Simulation summary

At the PBEsol level, Fe5 Pt2 Rh1 (I4/mmm) shows an atomic volume of 13 A^3/atom.

At the r2SCAN level, Cu1 V2 (P$\bar{3}$m1) shows an atomic volume of 13 A^3/atom.

Measurements on TiPt (Pm-3m) find a volume of 16.26 Å³/atom (diffraction). At the LDA level, TiPt (R-3m) shows an atomic volume of 15 A^3/atom.

In experiments on Pt1 V3 (Pm-3m), the volume is 15.04 Å³/atom (diffraction). At the LDA level, Pt1 V3 (Pm$\bar{3}$m) shows an atomic volume of 13 A^3/atom.